DFT results

DFT-PBEsol run on MnN [Fm-3m] (remark: not the ground state; doubtful) finished: incompressibility = 252 GPa; vs expt.: MnN (I4/mmm): bulk modulus = 173 GPa (powder, X-ray diffraction in a diamond anvil cell)
PET-MAD-S 1.6 (machine-learned potential) run on ordered NbAs₀.₂₅P₀.₇₅ [P1] finished: incompressibility = 166 GPa
DFT-PBEsol run on TiNbC₂ [P4/mmm] finished: incompressibility = 296 GPa
PET-OMAD-S (machine-learned potential) run on Ni₂NF [P-4m2] finished: incompressibility = 140 GPa
MACE-MPA-0 (machine-learned potential) run on Mo₂PtNi [P2/m] finished: incompressibility = 231 GPa
EAM (force field) run on Mo₂PtAg [Pmm2] finished: incompressibility = 139 GPa
MACE-MPA-0 (machine-learned potential) run on Ir₃Pb₂Se₂ [R-3m] (remark: doubtful: it relaxed to a cell whose proportions differ from the given one's by over 8%) finished: incompressibility = 73 GPa
PET-OMat-S (machine-learned potential) run on Ba₄Y₂ScGaSe₁₀ [Cm] finished: incompressibility = 30 GPa
PET-MAD-S 1.6 (machine-learned potential) run on LaLi₂ [P6/mmm] finished: incompressibility = 18 GPa
DFT-PBE run on HfNbN₂ [P-6m2] finished: incompressibility = 271 GPa
DFT-PBEsol run on Al₇PAs₆ [R3] finished: incompressibility = 74 GPa
SevenNet-0 (machine-learned potential) run on ZnIn₄SiN₆ [Cm] finished: incompressibility = 132 GPa
MACE-MPA-0 (machine-learned potential) run on NaTa₂O₅ [Cmmm] finished: incompressibility = 175 GPa
PET-OMat-S (machine-learned potential) run on PdCo₂Ni [P2₁/m] finished: incompressibility = 183 GPa
DFT-PBEsol run on body-centered tetragonal In finished: incompressibility = 43 GPa; vs expt.: bulk modulus = 41.1 GPa (tetragonal, 298 K)
MACE-MPA-0 (machine-learned potential) run on ordered ScTa₀.₅Nb₀.₅O₄ [C2] finished: incompressibility = 153 GPa
DFT-PBE run on rock salt MgS finished: incompressibility = 74 GPa; vs expt.: bulk modulus = 78.9 GPa (powder, high-pressure equation of state)
DFT-PBE run on LaIn₃ [Pm-3m] finished: incompressibility = 49 GPa
DFT-PBEsol run on Ga₂AlP₃ [I-4m2], cell parameters taken from Ga₂AlAs₃ finished: incompressibility = 48 GPa
DFT-PBEsol run on ordered Ba₀.₅Ca₀.₅SnO₃ [P4/mmm] finished: incompressibility = 157 GPa
MACE-MPA-0 (machine-learned potential) run on La4Hf3O12 [R-3] finished: incompressibility = 146 GPa
DFT-PBEsol run on Cs2VPbCl6 [Fm-3m] finished: incompressibility = 33 GPa
PET-MAD-S 1.6 (machine-learned potential) run on MgAgCu [Imma] finished: incompressibility = 84 GPa
PBEsol+D3(BJ) run on ordered CdSe₀.₅Te₀.₅ [P3m1] finished: incompressibility = 54 GPa